| crystal | symmetry | case | method | remark | result | observed |
|---|---|---|---|---|---|---|
| rhombohedral intermetallic SrY2Al9 | R-3m | - | MS0 | - | density of states within about 0.4 eV of the Fermi energy 0.402 states/eV per atom | - |
| intermetallic AuBi | - | film with its surfaces parallel to the (001) planes, thickness of about 12 Å, with substitution of the outermost Au by Cu | HSE06 | - | E_vac − E_F 4.3 eV | - |
| rhombohedral intermetallic Sc4CoPd2Zn | R-3m | neutral cobalt vacancy defect, 32 atoms per supercell, pure elements as reference | LDA | doubtful: it includes the strain energy of another functional's geometry | defect formation enthalpy ΔH_f 1.2 eV | - |
| Ba4SbS2 | P21/m | neutral H interstitial, 28-atom cell, from the pure elements | BEEF-vdW | doubtful: it includes the strain energy of another functional's geometry | defect formation enthalpy ΔH_f -1.2 eV | - |
| hexagonal gadolinium indate (GdInO3) | P63cm | hafnium at the gadolinium position (site 2 of 2), substitution level 1/6 | MS0 | doubtful | net spin magnetisation per cell 34.65 μB; highest spin magnetic moment among all atomic sites 6.822 μB | - |
| (11-20)-oriented rhombohedral yttrium platinum telluride Y2PtTe surface | R3m | film 8.3 angstroms in thickness | PET-OMAD-S (machine-learned potential) | - | surface formation energy 1.0 J/m² | - |
| (001)-oriented orthorhombic intermetallic MgZrCo surface | Cmcm | film 11.9 angstroms in thickness | r2SCAN+rVV10 | - | surface formation energy 1.9 J/m² | - |
| VWRh4 | P2/m | - | r2SCAN+SOC | - | density of states within about 0.4 eV of the Fermi energy 0.885 states/eV per atom | - |
| (101)-oriented tetragonal titanium tungsten germanide Ti4WGe3 surface | I4/mcm | film 9.0 angstroms in thickness | r2SCAN+SOC | doubtful: it includes the strain energy of another functional's geometry | surface formation energy 2.0 J/m² | - |
| PdNb2S6 | C2/m | - | LDA | - | density of states within about 0.4 eV of the Fermi energy 0.178 states/eV per atom | - |
| scheelite-type lutetium vanadate | - | potassium at the lutetium position, substitution level 1/8 | HSE06 | doubtful: the cell isn't fully relaxed | calculated largest E_g near the Fermi energy 3.413 eV; calculated electronic gap between occupied and empty levels 0.418 eV; net spin magnetisation per cell 2 μB; highest spin magnetic moment among all atomic sites 0.278 μB | undoped LuVO4 (I41/amd): band gap 3.79 eV (normal-incidence reflectance maximum) |
| monoclinic NaGeSbTe3 | Cm | - | HSE06 | - | calculated E_gap 1.1 eV | - |
| cubic intermetallic TiMnFePt | F-43m | neutral platinum-on-iron antisite, 32-site supercell | r2SCAN | - | density of states within about 0.4 eV of the Fermi energy 0.440 states/eV per atom; electron spin polarization in an energy window around E_F 32.26 %; net spin magnetisation per cell 41.69 μB; highest spin magnetic moment among all atomic sites 3.728 μB | - |
| monoclinic Cs2TaBr2I4 | C2/m | - | vdW-DF2 | - | density of states within about 0.2 eV of the Fermi energy 0.976 states/eV per atom | - |
| tetragonal LaW2Si2C | P4/mmm | - | PBEsol | - | density of states within about 0.4 eV of the Fermi energy 0.449 states/eV per atom | - |
| (110)-oriented thortveitite-type manganese(II) diarsenate surface | - | film 5.2 angstroms in thickness | HLE17 | not the ground state | E_vac − E_CBM 5.6 eV | - |
| monoclinic Bi3AsSe3 | P21/m | - | r2SCAN | - | unit-cell edge length a 8.576 Å; cell parameter along the b axis 4.210 Å; c 12.15 Å; D_calc 7.198 g/cc; average nearest-neighbor distance ⟨d_NN⟩ 2.757 Å; angle β between the conventional lattice vectors a and c 99.20 ° | - |
| trigonal intermetallic Mg6Pt2Ag | P-3m1 | - | optPBE-vdW | - | calculated E_gap 0.0 eV | - |
| monoclinic intermetallic Sr4PdAu3Zn4 | Pm | - | HSE06 | - | calculated E_gap 0.0 eV | - |
| monoclinic Mg2Zn2SnHg3Te8 | C2 | - | PBEsol | - | density of states within about 0.4 eV of the Fermi energy 0.115 states/eV per atom; E_mix (ref. MgZnHg2Te4 and MgZnSn2Te4, both I-42m) 9.234 meV atom⁻¹ | - |
| Ta3Nb8 | C2/m | (001) surface, 12.4 Å film | HSE12 | - | calculated E_gap 0.0 eV | - |
| trigonal Mg4SnSiO8 | P3m1 | neutral oxygen vacancy defect (site 3 of 4), 42 atoms per supercell, pure elements as reference | HSE06 | - | defect formation enthalpy ΔH_f 6.3 eV | - |
| triclinic SbSe11Cl6 | P1 | near pair | HSE06+D3(BJ) | doubtful: the cells may differ in a second way, such as a distortion that only some of them made, so their differences needn't come from the stated change | calculated largest E_g near the Fermi energy 1.144 eV; calculated electronic gap between occupied and empty levels 1.144 eV | - |
| monoclinic Hf5CN4 | C2/m | - | r2SCAN+SOC | - | density of states within about 0.2 eV of the Fermi energy 0.258 states/eV per atom | - |
| Pt4Pd4Zn | I4/mmm | (110) surface, 17.4 Å film | PBEsol | - | E_vac − E_F 5.3 eV | - |
| rhombohedral indium selenide In3Se4 | R-3m | - | optB86b-vdW | doubtful: it includes the strain energy of another functional's geometry | formation enthalpy -0.5 eV per atom | - |
| trigonal tantalum niobium nitride TaNb7N4 | P3m1 | oxygen at the nitrogen position (site 2 of 4), substitution level 1/16 | PBEsol | - | density of states within about 0.4 eV of the Fermi energy 0.428 states/eV per atom | - |
| monoclinic InSbS4 | P2/m | 2D slab, layer number N = 1 | HSE06 | - | calculated min. direct gap 1.706 eV | - |
| monoclinic At2Br | C2 | - | rVV10 | - | formation enthalpy -0.4 eV per atom | - |
| tetragonal thorium chloride (ThCl4) | I41/a | (101) slab, film 11.5 angstroms in thickness | r2SCAN+SOC | - | surface formation energy 0.1 J/m² | - |
| trigonal In3Ga21Te10Br2S12 | P3 | near pair | rVV10 | - | shortest Br–Br distance 4.063 Å | - |
| (010)-oriented monoclinic intermetallic HfNb2Sn surface | P21/m | film 7.2 angstroms in thickness | HSE12s | - | calculated E_gap 0.0 eV | - |